DFT results

Within PBE+D3(BJ), As3 I3 Sb4 (space group Cm, no. 8) is found to have an a-axis length of 21.19 Å, a cell parameter along the b axis of 4.083 Å, a lattice parameter c of 7.052 Å, a ρ of 5.994 g/cc, a ⟨d_NN⟩ of 2.851 Å and a conventional unit cell angle β of 97.09 deg.
Cu2 O3 Sr1 (space group Cmmm, no. 65) (-3.6% biaxial strain in the (010) plane) was studied in r²SCAN, where its a-axis length equals 3.790 Å, its cell parameter along the b axis equals 11.79 Å, its lattice parameter c equals 3.388 Å, its ρ equals 5.762 g/cc, its ⟨d_NN⟩ equals 2.012 Å and its shortest Sr–neighbor distance in the first coordination shell equals 2.542 Å. As measured, Cu2 O3 Sr1 (Cmmm) has a = 3.931, b = 11.563, c = 3.493 Å (powder, diffraction, on the paper's own axes).
Hf1 O8 Ti1 Zr2 (space group R-3m, no. 166) was studied in GGA-PBEsol, where its a-axis length equals 3.545 Å, its lattice parameter c equals 34.20 Å, its ρ equals 7.182 g/cc and its ⟨d_NN⟩ equals 2.126 Å.
Within GGA-PBEsol, Cu1 Si4 Ti2 Zn1 (space group P-4m2, no. 115) (+3.6% biaxial strain in the (110) plane) is found to have an a-axis length of 3.608 Å, a lattice parameter c of 8.852 Å, a ρ of 4.861 g/cc, a ⟨d_NN⟩ of 2.519 Å, a shortest Cu–neighbor distance in the first coordination shell of 2.490 Å and a first-shell Cu bond distance (max.) of 2.612 Å.
Within r²SCAN, BaTi2HfO6 (space group P4/mmm) is found to have an a-axis length of 3.926 Å, a lattice parameter c of 7.687 Å, a ρ of 7.114 g/cc, a ⟨d_NN⟩ of 2.073 Å, a shortest O–neighbor distance in the first coordination shell of 1.833 Å and a first-shell O bond distance (max.) of 2.011 Å.
A 2D sheet of O4 Pb1 Sn3 was studied in GGA-PBEsol, where its a-axis length equals 5.406 Å, its ⟨d_NN⟩ equals 2.221 Å, its separation of the outermost nuclei along the surface normal equals 2.441 Å, its shortest Pb–neighbor distance in the first coordination shell equals 2.327 Å and its first-shell Pb bond distance (max.) equals 2.327 Å.
Within GGA-PBEsol, MnFeO3 (space group R3c) is found to have an a-axis length of 4.950 Å, a lattice parameter c of 13.39 Å, a ρ of 5.569 g/cc, a ⟨d_NN⟩ of 1.915 Å, a shortest O–neighbor distance in the first coordination shell of 1.902 Å and a first-shell O bond distance (max.) of 2.121 Å. As measured, MnFeO3 (bixbyite, Ia-3) has a density of 5.032 g/cm³ (X-ray).
Ni6 Pb1 Sb1 (space group P4/mmm, no. 123) was studied in GGA-PBE, where its a-axis length equals 3.772 Å, its lattice parameter c equals 7.541 Å, its ρ equals 10.54 g/cc and its ⟨d_NN⟩ equals 2.633 Å.
Within PBE+D3(BJ), Mo1 S2 Se2 W1 (space group P3m1, no. 156) (at 1.5 GPa) is found to have an a-axis length of 3.198 Å, a lattice parameter c of 24.45 Å, a ρ of 7.697 g/cc, a ⟨d_NN⟩ of 2.452 Å, a shortest W–neighbor distance in the first coordination shell of 2.407 Å and a first-shell W bond distance (max.) of 2.526 Å.
RbO3Br (space group R3m) was studied in GGA-PBE, where its a-axis length equals 6.291 Å, its ρ equals 3.571 g/cc and its ⟨d_NN⟩ equals 1.968 Å. Experimentally, it has a = 6.218, c = 8.099 Å (298 K, X-ray powder diffraction).
rocksalt RbBr (space group Fm-3m, no. 225) was studied in r²SCAN, where its a-axis length equals 6.927 Å, its ρ equals 3.305 g/cc, its ⟨d_NN⟩ equals 3.463 Å, its shortest Br–neighbor distance in the first coordination shell equals 3.463 Å and its first-shell Br bond distance (max.) equals 3.463 Å. In the lab, RbBr (Fm-3m) shows a = 6.88 Å (rock salt) and a density of 3.35 g/cm³ (single crystal, 300 K).
Ca3 S1 Si1 (space group P3m1, no. 156) (at 2 GPa) was studied in GGA-PBEsol, where its a-axis length equals 4.523 Å, its ρ equals 2.362 g/cc, its ⟨d_NN⟩ equals 2.850 Å and its average Ca-site bond length (first coordination sphere) equals 3.090 Å.
Al2 As1 C1 Tl1 (space group P4mm, no. 99) was studied in GGA-PBEsol, where its a-axis length equals 3.844 Å, its lattice parameter c equals 6.823 Å, its ρ equals 5.686 g/cc, its ⟨d_NN⟩ equals 2.262 Å, its shortest As–neighbor distance in the first coordination shell equals 2.505 Å and its first-shell As bond distance (max.) equals 2.505 Å.
Sc5YN6 (space group C2/m) (+2% uniaxial strain along [100]) was studied in GGA-PBEsol, where its a-axis length equals 14.27 Å, its cell parameter along the b axis equals 3.196 Å, its lattice parameter c equals 6.406 Å, its ρ equals 4.651 g/cc, its ⟨d_NN⟩ equals 2.230 Å and its shortest Y–neighbor distance in the first coordination shell equals 2.321 Å.
Within GGA-PBE, Al1 As3 Ga2 (space group P3m1, no. 156) (P3m1 order with 17% unlike pairs) is found to have an a-axis length of 4.049 Å, a lattice parameter c of 20.00 Å, a ρ of 4.575 g/cc and a ⟨d_NN⟩ of 2.483 Å.
Within PBE+D3(BJ), Ge1 O8 Si1 Zr2 (space group Pmm2, no. 25) (at 1 GPa) is found to have an a-axis length of 3.213 Å, a cell parameter along the b axis of 3.564 Å, a lattice parameter c of 10.99 Å, a ρ of 5.426 g/cc, a ⟨d_NN⟩ of 1.913 Å and a shortest Zr–neighbor distance in the first coordination shell of 1.958 Å.
Within GGA-PBE, Cd3 Hg2 S3 Se2 (space group R3m, no. 160) (-1.5% biaxial strain in the (0001) plane) is found to have an a-axis length of 4.221 Å, a lattice parameter c of 53.15 Å, a ρ of 6.030 g/cc, a ⟨d_NN⟩ of 2.587 Å, a shortest S–neighbor distance in the first coordination shell of 2.557 Å and a first-shell S bond distance (max.) of 2.592 Å.
O5 Ta1 V1 (space group I4mm, no. 107) was studied in GGA-PBE, where its a-axis length equals 5.137 Å, its lattice parameter c equals 9.215 Å, its ρ equals 4.259 g/cc and its ⟨d_NN⟩ equals 1.814 Å.
Within PBE+U, Ca6 Fe1 Mn3 O12 (space group R32, no. 155) is found to have an a-axis length of 9.243 Å and a lattice parameter c of 10.75 Å.
Mn1 Mo1 O4 (space group Cmmm, no. 65) (+1% biaxial strain in the (010) plane) was studied in LDA, where its a-axis length equals 6.449 Å, its cell parameter along the b axis equals 6.528 Å, its lattice parameter c equals 2.810 Å, its ρ equals 6.032 g/cc, its ⟨d_NN⟩ equals 1.892 Å and its shortest Mo–neighbor distance in the first coordination shell equals 1.942 Å. Experimentally, unstrained Mn1 Mo1 O4 (α, C2/m) has a density of 4.05 g/cm³ (297 K, pycnometry).
Ge5 Si5 Sn2 (space group P3m1, no. 156) was studied in r²SCAN, where its a-axis length equals 4.050 Å, its lattice parameter c equals 19.86 Å, its ρ equals 4.361 g/cc and its ⟨d_NN⟩ equals 2.424 Å.
La1 Na1 O6 Ti2 (space group P4/mmm, no. 123) (+2.4% uniaxial strain along [010]) was studied in GGA-PBEsol, where its a-axis length equals 3.894 Å, its lattice parameter c equals 7.747 Å, its ρ equals 5.002 g/cc, its ⟨d_NN⟩ equals 2.052 Å, its shortest La–neighbor distance in the first coordination shell equals 2.620 Å and its first-shell La bond distance (max.) equals 2.793 Å.
Within GGA-PBEsol, Al1 In1 O3 (space group P63/mmc, no. 194) (at 1.5 GPa) is found to have an a-axis length of 3.248 Å, a lattice parameter c of 11.88 Å, a ρ of 5.810 g/cc, a ⟨d_NN⟩ of 1.935 Å, a shortest O–neighbor distance in the first coordination shell of 1.875 Å and a first-shell O bond distance (max.) of 1.879 Å.
Within GGA-PBEsol, Ag1 In1 (space group P-6m2, no. 187) is found to have an a-axis length of 3.165 Å, a lattice parameter c of 4.583 Å, a ρ of 9.300 g/cc, a ⟨d_NN⟩ of 2.931 Å, a shortest In–neighbor distance in the first coordination shell of 2.931 Å and a first-shell In bond distance (max.) of 3.165 Å.
Al4 Mn8 Sc1 (space group C2, no. 5) was studied in GGA-PBE, where its a-axis length equals 9.779 Å, its cell parameter along the b axis equals 8.604 Å, its lattice parameter c equals 4.659 Å and its conventional unit cell angle β equals 118.4 deg.
Within GGA-PBEsol, Fe3 In1 O6 (space group R3, no. 146) (+3% biaxial strain in the (0001) plane) is found to have an a-axis length of 5.288 Å, a lattice parameter c of 13.42 Å, a ρ of 5.801 g/cc, a ⟨d_NN⟩ of 1.976 Å, a shortest Fe–neighbor distance in the first coordination shell of 1.952 Å and a first-shell Fe bond distance (max.) of 2.166 Å.
Within GGA-PBEsol, I1 Na1 Si1 Sr2 (space group P4mm, no. 99) (-1% uniaxial strain along [001]) is found to have an a-axis length of 6.080 Å, a lattice parameter c of 5.631 Å, a ρ of 2.818 g/cc, a ⟨d_NN⟩ of 3.009 Å, a shortest Sr–neighbor distance in the first coordination shell of 3.060 Å and a first-shell Sr bond distance (max.) of 3.415 Å.
Within GGA-PBEsol, MnP-type PtGe (-3.6% biaxial strain in the (001) plane) is found to have an a-axis length of 5.534 Å, a cell parameter along the b axis of 3.569 Å, a lattice parameter c of 6.353 Å, a ρ of 14.17 g/cc, a ⟨d_NN⟩ of 2.464 Å and a shortest Ge–neighbor distance in the first coordination shell of 2.464 Å. Measurements on PtGe (Pnma) find a = 5.75, b = 3.72, c = 6.11 Å (powder, X-ray diffraction, on the paper's own axes).
Ge1 Ni4 Si3 (space group R3, no. 146) (+1.2% biaxial strain in the (0001) plane) was studied in r²SCAN, where its a-axis length equals 6.437 Å, its lattice parameter c equals 7.802 Å, its ρ equals 6.969 g/cc, its ⟨d_NN⟩ equals 2.358 Å, its shortest Ge–neighbor distance in the first coordination shell equals 2.386 Å and its first-shell Ge bond distance (max.) equals 2.487 Å.
D019 Ti3Sn (space group P63/mmc, no. 194) was studied in GGA-PBEsol, where its a-axis length equals 5.843 Å, its lattice parameter c equals 4.704 Å, its ρ equals 6.264 g/cc and its ⟨d_NN⟩ equals 2.883 Å. In experiments on it, a = 5.916, c = 4.764 Å (D0_19, Ni3Sn type) and the density is 6 g/cm³.
Within GGA-PBEsol, D022 VAl3 (space group I4/mmm) is found to have an a-axis length of 3.740 Å, a lattice parameter c of 8.249 Å, a ρ of 3.797 g/cc and a ⟨d_NN⟩ of 2.644 Å. Experimentally, it has a = 3.78, c = 8.322 Å (tetragonal).
Within GGA-PBE, orthorhombic BiF3 (-3% biaxial strain in the (001) plane) is found to have an a-axis length of 6.354 Å, a cell parameter along the b axis of 6.892 Å, a lattice parameter c of 5.373 Å, a ρ of 7.509 g/cc, a ⟨d_NN⟩ of 2.293 Å and a shortest F–neighbor distance in the first coordination shell of 2.247 Å. Experiment gives BiF3 (Pnma) a = 6.56, b = 7.017, c = 4.845 Å (powder XRD, on the paper's own axes). Experiment gives unstrained BiF3 (phase not stated) a density of 8.32 g/cm³.